Crystal & Symmetry & System & Method & Remark & Result & experiment \\
\hline
AlB2-type YB2 & P6/mmm & - & PET-OMAD-S (machine-learned potential) & - & volume 11.8 Å³ per atom & volume 11.98 Å³/atom (diffraction) \\
Sn2Cu2InAg3 & Amm2 & - & DFT-LDA & - & volume 17.4 Å³ per atom & - \\
SnZn3Mg3O8 & C2/m & - & r2SCAN meta-GGA & - & static dielectric constant 14.4 & - \\
TiTaCo2Si2 & Amm2 & -2.4% biaxial strain in the (010) plane & rev-vdW-DF2 & - & density of states within about 0.2 eV of the Fermi level 0.846 states/eV per atom; energy relative to the unstrained cell 5.246 meV/atom; mean in-plane stress, positive in tension -2.087 GPa & - \\
Ag2ICl & P4/mmm & - & DFT-LDA & doubtful: the cell and its end members may not have kept one structure & energy of mixing from AgCl and AgI in the Fm-3m structure 30.34 meV/atom & - \\
Al5Pt & P-3m1 & - & GGA-PBEsol & - & density of states within about 0.2 eV of the Fermi level 0.393 states/eV per atom; Drude plasma energy (mean over directions) 7.700 eV; Drude plasma energy (in the basal plane) 7.481 eV; Drude plasma energy (along c) 8.119 eV; resistivity times mean free path, ρλ (mean over directions) 8.888 10⁻¹⁶ Ω m²; resistivity times mean free path, ρλ (in the basal plane) 9.606 10⁻¹⁶ Ω m² & - \\
SnWSe3Te & P3m1 & - & r²SCAN+rVV10 & - & density of states within about 0.4 eV of the Fermi level 0.288 states/eV per atom & - \\
Zn2Nb & P6/mmm & - & MACE-MPA-0 (machine-learned potential) & - & lowest optical phonon at the zone centre (negative if imaginary) 103.0 cm⁻¹ & - \\
Co4Mn & I4/m & - & DFT-LDA & doubtful & density of states within about 0.4 eV of the Fermi level 1.653 states/eV per atom; spin polarisation near the Fermi level -12.20 %; largest spin moment on one atom 1.220 μB & - \\
NiCoSi2 & Pmn2_1 & - & HSE06 hybrid DFT & - & theoretical band gap 0.00 eV & - \\
NiSiP & F-43m & - & MACE-MPA-0 (machine-learned potential) & - & lowest optical phonon at the zone centre (negative if imaginary) 177.4 cm⁻¹ & - \\
Al7N4Sb3 & R3m & - & DFT-LDA & doubtful: it includes the strain energy of another functional's geometry & formation energy -0.88 eV per atom & - \\
PtIr & Pm-3m & - & r2SCAN meta-GGA & - & density of states within about 0.2 eV of the Fermi level 1.449 states/eV per atom; mean Fermi velocity 3.670 10⁵ m/s & - \\
Al5GaAs6 & P3m1 & - & PET-OMat-S+D3(BJ) (machine-learned potential) & - & volume 22.8 Å³ per atom & - \\
TiScP2 & I4_1/amd & with the lattice vectors of ScHfP2 & DFT-LDA & - & density of states within about 0.2 eV of the Fermi level 0.504 states/eV per atom & - \\
Ni2Nb & Immm & +2.4% (001) biaxial strain & r2SCAN meta-GGA & - & longest distance from Ni to its first shell of neighbours 2.872 Å; strain normal to the (001) plane -1.814 % & - \\